Nb2SiC (P63/mmc) (spin-orbit: if heavy) was studied in r²SCAN with the coupling to phonons, where its Sommerfeld constant from r2SCAN with any spin-orbit coupling correction included equals 3.78 mJ/(mol K²).

Within r²SCAN, the (110) surface of BeAl2SiN4 (I-4) (remark: may be polar) is found to have a surface formation energy of 2.92 J/m2.

When GeO2 (P42/mnm) is measured, the thermal conductivity is 52.9 W/(m K) (film, 1100 nm, along c, 300 K, time-domain thermoreflectance). Within HSE06, rutile GeO2 (temperature: 300) is found to have a κph at 300 K along the most thermally conductive direction, from the BTE at the HSE06 level of 62.85 W/m-K, a mean phonon thermal conductivity κph at 300 K for isotopically pure material (Boltzmann transport, HSE06) of 48.94 W/m-K, a fraction of the scattering of heat-carrying phonons arising from four-phonon (4ph) processes in an HSE06 Boltzmann transport calculation at 300 K of 2.5 %, a phonon mean-free-path at a normalised accumulated thermal conductivity of 0.5 at 300 K (Peierls–Boltzmann equation, HSE06) of 63.0 nm, a κ_lat (a axis, 300 K, HSE06 BTE) of 38.28 W/m-K and a lattice thermal conductivity along the b axis at 300 K from the Boltzmann transport equation with HSE06 of 38.28 W/m-K.

Ba2MgH2O2 (I4/mmm) was studied in HSE06, where its calculated Eg (direct) equals 4.32 eV, its calculated density equals 4.72 g/cm³ and its signed distance to the hull of all other phases (positive above) equals 11 meV atom⁻¹.

Within r²SCAN, harmonic, NiPt7Si4 (P-42m) is found to have a lowest Γ-point optical phonon frequency (r2SCAN, negative if imaginary) of 85 cm-1, a highest q = 0 phonon frequency from the analytic part of the r2SCAN dynamical matrix of 438 cm-1, a lowest phonon frequency at cell-doubling wave vectors from r2SCAN (negative values denote imaginary modes) of 54 cm-1, a r2SCAN most negative phonon frequency (0 if no imaginary modes) of 0 cm-1, a maximum phonon frequency (r2SCAN) of 438 cm-1 and an average phonon frequency ⟨ω⟩ calculated with r2SCAN of 197 cm-1.

Within r²SCAN+rVV10, Cs3Bi2Sb5 (P41) is found to have an average volume per atom of 46.4 Å^3/atom.

Within r²SCAN, Li3Ti4O8 (P-4m2) (remark: the magnetic order is undecided) is found to have a magnetic moment of 0.01 μB per atom.

Sc4SiBiTe2 (R-3m) was studied in r²SCAN, where its average volume per atom equals 24.8 Å^3/atom.

Within r²SCAN, Rb2GaTi(AsO4)3 (Cc) (spin polarization neglected) is found to have a calculated density of 4.16 g/cm³ and a cohesion energy of 4.54 eV atom⁻¹.

MgMnMo3O8 (P63mc) was studied in HSE06, where its calculated Eg (direct) equals 2.60 eV and its calculated density equals 5.65 g/cm³.

Within r²SCAN, Sc4AsTe3 (Cmmm) is found to have a magnetic moment of 0.00 μB per atom.

Ag2CdGeTe2Se2 (C2) was studied in HSE06, where its smallest HSE06 direct gap between the first and second conduction bands near the band edge (up to 5 eV) equals 1.71 eV.

LiSi2BP4 (I-4) was studied in HSE06, where its average volume per atom equals 16.4 Å^3/atom.

TlAgBi2SnS5 (R3m) was studied in r²SCAN, where its magnetic moment equals 0.00 μB per atom.

Within r²SCAN+U, BaCu2O4 (Cmmm) is found to have a calculated energy gap of 1.14 eV.

Within Boltzmann equation in PBEsol, wurtzite Ge0.5Si0.5 (P63mc) (temperature: 300) is found to have an average phonon thermal conductivity at 300 K from Boltzmann transport with the PBEsol functional of 93.29 W/m-K, a PBEsol Boltzmann-transport lattice thermal conductivity κl along the lowest-κ direction at 300 K of 83.83 W/m-K, a max/min anisotropy ratio of κ_lat at 300 K from Boltzmann transport calculations using the PBEsol functional of 1.17, a phonon ⟨Γ/ω⟩ at 300 K (PBEsol, BTE) of 0.19 % and a fraction of lattice thermal conductivity due to wave-like tunneling at 300 K from the Boltzmann transport equation with PBEsol of 0.04 %.

CaMn4O5 (P-1) was studied in r²SCAN+U, quasi-harmonic to first order, where its directionally averaged coefficient of linear thermal expansion αL at 300 K from r2SCAN+U equals 13.4 ×10⁻⁶ K⁻¹, its r²SCAN+U average coefficient of linear thermal expansion between 300 and 1000 K equals 14.7 ×10⁻⁶ K⁻¹, its mode-averaged Gruneisen parameter ⟨γ⟩ at T = 300 K calculated with r²SCAN+U equals 1.88 and its αK_T at 300 K from r²SCAN+U equals 5.79 MPa/K.

Within PBEsol, with HSE06's band energies, delafossite CuGaO2 (R-3m) (carriers: electrons) is found to have an acoustic phonon contribution to electron resistivity (to the nearest 5%) of 5 % and a DOS effective mass m*d of electrons with HSE06 band energies of 0.47 m0.

Within G0W0 from r²SCAN, CaV2O6 (I4/mmm) is found to have an electron complexity factor (G0W0) of 4.3, an electron effective mass m* from single-shot GW along the axis of smallest mass of 0.52 m0, an assured Nv*K* for electrons from one-shot GW of 4.3 and an assured electron density-of-states effective mass (G0W0) of 2.07 m0.

A (100)-oriented surface of Ba4Si4C3 (P21) was studied in r²SCAN, where its surface formation energy equals 0.54 J/m2.

Ti3C2S (P63/mmc) was studied in r²SCAN, where its average volume per atom equals 11.7 Å^3/atom.

LuCuO3 (Pbcm) was studied in r²SCAN+U, where its calculated Kane energy at the minimum direct band gap equals 0.01 eV, its calculated energy of the absorption threshold above the fundamental gap equals 0.57 eV, its birefringence Δn at 589 nm equals 0.658 and its refractive index at 589 nm equals 2.99.

Within r²SCAN+rVV10, LiY6Al3S14 (P3) is found to have an average volume per atom of 20.3 Å^3/atom.

Within r²SCAN+rVV10, CsGe7P15 (R3m) is found to have a magnetic moment of 0.00 μB per atom.

Ba2CuWO6 (C2/m) was studied in r²SCAN+U, where its calculated density equals 7.35 g/cm³ and its signed distance to the hull of all other phases (positive above) equals 30 meV atom⁻¹.

FeCoNiSi2P4 (P-1) was studied in r²SCAN, where its E_f equals -0.33 eV atom⁻¹.

As measured, Zn3V2O8 (Cmce) has a band gap of 2.96 eV (powder, UV-vis absorption edge with integrating sphere). Within HSE06, Zn3V2O8 (Cmce) is found to have a calculated energy gap of 4.33 eV.

Within TASK, LiAlC (F-43m) is found to have a calculated Eg^dir − Eg (TASK) of 2.73 eV.

MoTe2 (C2/m) was studied in r²SCAN, where its maximum magnetic moment on an individual atom equals 0.76 μ_B, its magnetization equals 0.00 T, its magnitude of the spin polarization at the Fermi level equals 0.00 % and its FM stabilisation energy against the most favourable competing order equals -36 meV per magnetic atom.

Sc3HfN4 (Cmmm) was studied in r²SCAN+rVV10, where its bulk modulus K equals 234 GPa.

Within r²SCAN, the (210) surface of V5Mn7Fe4 (P-43m) is found to have a surface formation energy of 2.12 J/m2.

Within r²SCAN+U, NiAu3O6 (C2/c) is found to have a G of 22 GPa and a Young modulus of 59 GPa.